{"compound": "ScB₂N₃", "space_group": "P6₃/m", "method": "r²SCAN+rVV10", "formation energy [eV per atom]": -1.22}
{"compound": "Mg₄Au₃Ga", "space_group": "R3̄m", "method": "MS-PBEl", "density of states within about 0.2 eV of the Fermi level [states/eV per atom]": 0.281}
{"compound": "AgCu", "space_group": "P4/mmm", "system": "uniaxial ε_[100] = +2%, ε_⊥ = 0", "method": "MN12-SX", "density of states within about 0.2 eV of the Fermi level [states/eV per atom]": 0.234}
{"compound": "hexagonal germanium(II) selenide", "method": "BEEF-vdW", "remark": "doubtful: it relaxed to a cell whose proportions differ from the given one's by over 8%", "elastic constant C33 [GPa]": 14.14, "elastic constant C44 [GPa]": 3.62, "Poisson's ratio (Hill average)": 0.258}
{"compound": "InAl4N2Sb3", "space_group": "R3m", "method": "DFT-PBEsol", "formation energy [eV per atom]": 0.00}
{"compound": "In6PSb5", "space_group": "Pmmm", "method": "DFT-PBEsol", "formation energy [eV per atom]": 0.10}
{"compound": "cubic cadmium(II) selenide", "space_group": "F4̄3m", "system": "+2.4% (110) biaxial strain", "method": "mBEEF", "volume [Å³ per atom]": 30.1, "measured": "unstrained CdSe (P63mc): volume 28.05 Å³/atom (diffraction)"}
{"compound": "Fe₄Co₄PtNi", "space_group": "Amm2", "system": "pressure: 10 GPa", "method": "DFT-PBEsol", "net magnetic moment [μB per atom]": 1.62}